DFT results

Ga4Al2N3As3 (P3m1)
functional: GGA-PBEsol
atomic volume: 16.3 Å3/atom

CdZn2SeTe2 (Cm), under biaxial strain of -1.2% in the (010) plane
functional: Stillinger-Weber (force field)
atomic volume: 27.7 Å3/atom

TiCu (P-6m2)
functional: MACE-MPA-0 (machine-learned potential)
atomic volume: 14.5 Å3/atom
expt.: TiCu (P4/mmm): volume = 14.08 Å³/atom (diffraction)

Ga3Al5N3As5 (Cm), under biaxial strain of +0.5% in the (100) plane
functional: GGA-PBEsol
atomic volume: 18.6 Å3/atom

BaAu2O4 (I41/a)
functional: PW91
atomic volume: 15.7 Å3/atom
expt.: volume = 15.14 Å³/atom (diffraction)

Sr3Ru2O7 (I4/mmm), -1% uniaxial strain along [100]
functional: MACE-MPA-0 (machine-learned potential)
atomic volume: 13.5 Å3/atom
expt.: unstrained Sr3Ru2O7 (I4/mmm): volume = 12.96 Å³/atom (diffraction)

La2PbSnO6 (R-3), +2.4% uniaxial strain along [11-20]
functional: MACE-MPA-0 (machine-learned potential)
atomic volume: 16.8 Å3/atom

GaB3As2Sb2 (P3m1), under 8 GPa
functional: PET-OMAD-S (machine-learned potential)
atomic volume: 16.6 Å3/atom

zinc-blende SiGe
functional: AM05
atomic volume: 21.5 Å3/atom

TiMoRuCo (Pmmm)
functional: GGA-PBEsol
atomic volume: 13.5 Å3/atom

TaRuCoAl (P4mm), under 2 GPa
functional: GGA-PBEsol
atomic volume: 13.5 Å3/atom

Y3Sc2InN6 (P2/m)
functional: GGA-PBE
atomic volume: 13.5 Å3/atom

LiAg3 (I4/mmm)
functional: GGA-PBE
atomic volume: 17.1 Å3/atom

BaCaTi2O6 (Fm-3m)
functional: GGA-PBEsol
atomic volume: 12.0 Å3/atom

Pb3Ge2S5 (R-3m)
functional: PET-OMat-S (machine-learned potential)
atomic volume: 24.1 Å3/atom

Li3Ag3Sn2 (Pmm2), under biaxial strain of +2% in the (001) plane
functional: r²SCAN
atomic volume: 18.3 Å3/atom

SnGeSiTe6 (Cc)
functional: r²SCAN
atomic volume: 34.4 Å3/atom

RuMn3O8 (Pm), uniaxial [100] strain of -0.8%
functional: MACE-MPA-0 (machine-learned potential)
remark: not the ground state
atomic volume: 11.2 Å3/atom

wurtzite indium(III) phosphide (P63mc)
functional: PET-OMAD-S (machine-learned potential)
atomic volume: 25.4 Å3/atom
expt.: InP (F-43m): volume = 25.27 Å³/atom (diffraction)

PdAu2Bi (P3m1), under 8 GPa
functional: r²SCAN
atomic volume: 19.0 Å3/atom

rock-salt NbC (Fm-3m)
functional: SevenNet-l3i5 (machine-learned potential)
atomic volume: 11.4 Å3/atom
expt.: volume = 11.16 Å³/atom (diffraction)

Nb3Te4 (P63/m), under biaxial strain of +1.5% in the (0001) plane
functional: SevenNet-l3i5 (machine-learned potential)
atomic volume: 27.0 Å3/atom
expt.: unstrained Nb3Te4 (P63/m): volume = 25.69 Å³/atom (diffraction)

CrFeP2 (P-3m1)
functional: GGA-PBEsol
atomic volume: 11.9 Å3/atom

K4Cl3Br (Pmmm), under biaxial strain of -1.2% in the (010) plane
functional: PET-MAD-S 1.6 (machine-learned potential)
atomic volume: 27.6 Å3/atom

B13N2 (R-3m), at 8 GPa
functional: GGA-PBEsol
atomic volume: 6.9 Å3/atom
expt.: B13N2 (R-3m) at ambient pressure: volume = 7.00 Å³/atom (297 K, diffraction)

rock-salt RbBr (Fm-3m)
functional: r²SCAN
atomic volume: 41.5 Å3/atom
expt.: volume = 40.65 Å³/atom (diffraction)

Au4O3S3 (C2), under biaxial strain of +1% in the (001) plane
functional: PET-OMAD-S (machine-learned potential)
atomic volume: 16.9 Å3/atom

Zn2SSe (P3m1), uniaxial [11-20] strain of +1.5%
functional: Stillinger-Weber (force field)
atomic volume: 21.5 Å3/atom

fluorite cadmium(II) fluoride, under biaxial strain of +0.8% in the (111) plane
functional: PET-OMat-S+D3(BJ) (machine-learned potential)
atomic volume: 13.6 Å3/atom
expt.: unstrained CdF2 (Fm-3m): volume = 13.03 Å³/atom (diffraction)

RbLiTa2O6 (Amm2), under biaxial strain of -2% in the (001) plane
functional: revPBE
atomic volume: 13.0 Å3/atom

La2YLuO6 (P3m1)
functional: MACE-MPA-0 (machine-learned potential)
atomic volume: 15.0 Å3/atom

antifluorite beryllium carbide
functional: CHGNet 0.3.0 (machine-learned potential)
atomic volume: 6.8 Å3/atom
expt.: volume = 6.77 Å³/atom (diffraction)